{"formula": "NaSrMnF6", "sg": "C2/c", "xc": "PBE+U", "average volume per atom [Å³/atom]": 16}
{"formula": "WSnSe4", "sg": "Pmn21", "xc": "rev-vdW-DF2", "average volume per atom [Å³/atom]": 25}
{"formula": "ordered CsCl0.5Br0.5", "sg": "#123", "case": "+1.5% biaxial strain in the (001) plane", "xc": "MACE-MPA-0 (machine-learned potential)", "average volume per atom [Å³/atom]": 41}
{"formula": "WMo2N3", "sg": "C2/m", "xc": "SevenNet-0 (machine-learned potential)", "average volume per atom [Å³/atom]": 10}
{"formula": "ordered WS1.5Se0.5", "sg": "#156", "xc": "PBE+D3(BJ)", "average volume per atom [Å³/atom]": 18}
{"formula": "CdGa2As2", "sg": "#65", "case": "at 4 GPa", "xc": "PBE+D3(BJ)", "average volume per atom [Å³/atom]": 19}
{"formula": "TaP", "sg": "#109", "case": "-4.5% uniaxial strain along [100]", "xc": "GGA-PBE", "average volume per atom [Å³/atom]": 16}
{"formula": "ordered Si0.5Ge0.5", "sg": "#12", "xc": "GGA-PBEsol", "average volume per atom [Å³/atom]": 21}
{"formula": "Au2CuSn", "sg": "#156", "xc": "GGA-PBE", "average volume per atom [Å³/atom]": 19}
{"formula": "tetragonal WSi2", "case": "-2.4% biaxial strain in the (001) plane", "measured": "unstrained WSi2 (I4/mmm): volume = 13.48 Å³/atom (diffraction)", "xc": "GGA-PBE", "average volume per atom [Å³/atom]": 13}
{"formula": "WSnGe2O8", "sg": "#10", "xc": "SevenNet-0 (machine-learned potential)", "average volume per atom [Å³/atom]": 11}
{"formula": "ZrTi2N3", "sg": "#12", "case": "-2.4% biaxial strain in the (010) plane", "xc": "GGA-PBEsol", "average volume per atom [Å³/atom]": 10}
{"formula": "MgZnO2", "sg": "P4/mmm", "case": "+3% biaxial strain in the (001) plane", "xc": "r2SCAN meta-GGA", "average volume per atom [Å³/atom]": 10}
{"formula": "alpha-WB", "sg": "#141", "case": "-3% biaxial strain in the (001) plane", "measured": "unstrained WB (I41/amd): volume = 10.27 Å³/atom (diffraction)", "xc": "DFT-LDA", "average volume per atom [Å³/atom]": 10}
{"formula": "Fe3CoPdCu", "sg": "#38", "xc": "EAM (force field)", "average volume per atom [Å³/atom]": 12}
{"formula": "Nb6CN2", "sg": "#149", "xc": "GGA-PBEsol", "average volume per atom [Å³/atom]": 13}
{"formula": "ordered AlAs0.5P0.5", "sg": "#166", "xc": "GGA-PBE", "average volume per atom [Å³/atom]": 17}
{"formula": "ordered CdS0.5Se0.5", "sg": "#156", "case": "+0.75% biaxial strain in the (11-20) plane", "xc": "Stillinger-Weber (force field)", "average volume per atom [Å³/atom]": 27}
{"formula": "RhAl2", "sg": "#123", "xc": "GGA-PBEsol", "average volume per atom [Å³/atom]": 17}
{"formula": "GaScAl2O6", "sg": "#146", "xc": "GGA-PBEsol", "average volume per atom [Å³/atom]": 10}
{"formula": "Al4Sb3As", "sg": "P-43m", "xc": "PET-MAD-S 1.6 (machine-learned potential)", "average volume per atom [Å³/atom]": 28}
{"formula": "Cd2SbCl", "sg": "#166", "xc": "GGA-PBE", "average volume per atom [Å³/atom]": 28}
{"formula": "ZnSe2", "sg": "#194", "xc": "DFT-LDA", "average volume per atom [Å³/atom]": 20}
{"formula": "rhombohedral BiFeO3", "case": "at 7.5 GPa", "measured": "BiFeO3 (R3c) at ambient pressure: volume = 12.48 Å³/atom (diffraction)", "xc": "r2SCAN meta-GGA", "average volume per atom [Å³/atom]": 12}